formula, space group, system, theory, remark, result, experimental value
rhombohedral Ta2Co3Cu intermetallic, R-3m, -, hybrid DFT (HSE06), -, lowest optical phonon at the zone centre (negative if imaginary) -52.27 cm⁻¹, -
orthorhombic MgAsP, C222, sheared by +2.25% between the [001] and [010] axes, r2SCAN+rVV10, -, median energy of the optical transitions 4.325 eV; energy relative to the unstrained cell 1.096 meV/atom; shear stress 0.690 GPa, -
triclinic TiTaNbHfC4, P-1, -0.8% biaxial strain parallel to (100), BEEF-vdW, -, density of states within about 0.4 eV of the Fermi level 0.294 states/eV per atom, -
monoclinic AuAgRb2Cs2P2, C2, sheared by +1.2% between the [010] and [100] axes, hybrid DFT (HSE06), -, calculated smallest direct gap 1.626 eV; hole mass (harmonic mean over directions) 1.603 m_e; energy relative to the unstrained cell 0.046 meV/atom; shear stress 0.036 GPa, -
NbCo2Ag, Pm-3m, -, DFT (PBEsol), -, bulk modulus 193 GPa, -
hexagonal SrCl2 (strontium chloride), P6_3/mmc, -, DFT (LDA), -, formation energy -2.62 eV/atom, "SrCl2 (cubic, Fm-3m): formation enthalpy -828.9 kJ/mol (298 K)"
Cu2ScInS4, P2221, -, MACE-MPA-0 (machine-learned potential), without LO-TO splitting, highest zone-center phonon 338 cm-1, -
Ti3Au2In, P4/mmm, at 4 GPa, PET-OMat-S (machine-learned potential), -, volume 17.2 Å³/atom, -
Mo2Al3, I4/mmm, at 6 GPa, LAK, -, volume 15.1 Å³/atom, -
tetragonal Sc2B3N5, I-4m2, -, MACE-MPA-0 (machine-learned potential), -, formation energy -0.91 eV/atom, -
trigonal Sb3TeS2, P-3m1, -, r2SCAN+D3(BJ), -, volume 27.8 Å³/atom, -
LiCuHgSiS4, I-4, -, hybrid DFT (HSE06), -, volume 20.0 Å³/atom, -
tetragonal YNbSe4 (yttrium niobium selenide), I4_1/a, -, evGW0@r2SCAN, -, calculated smallest direct gap 1.380 eV, -
cubic Au7Pb intermetallic, Fm-3m, -, DFT (LDA), without LO-TO splitting, highest zone-center phonon 146 cm-1, -
Fe3Al2Si4, Cmcm, -, DFT (PBEsol), -, volume 12.2 Å³/atom, "volume 12.81 Å³/atom (293 K, diffraction)"
tetragonal PbSn2ZnTe4 (lead tin zinc telluride), P4mm, under 6 GPa pressure, DFT (PBEsol), -, density of states within about 0.2 eV of the Fermi level 0.243 states/eV per atom, -